DFT results

Zr2SeS3 in Pmn21, (001) surface, ending in Se over S, from the bulk band edges by r2SCAN+rVV10 -> ionization potential 6.5 eV [measured: ZrS1.5Se0.5 (alloy, P-3m1): ionisation energy 6.74 eV ((001) face, photoemission threshold)]
Ba2ScGaO5 in Imma, (121) surface, ending in O over 2 Ba, from the bulk band edges by DFT (r2SCAN) -> ionization potential 4.2 eV
CoAs2O6 in P-31m, (0001) surface, ending in half a plane of Co over 3 O, from the bulk band edges by r2SCAN+U -> ionization potential 6.7 eV
Ni2P2O7 in C2/m, (010) surface, ending in Ni over 2 O, from the bulk band edges by hybrid DFT (HSE06) -> ionization potential 7.9 eV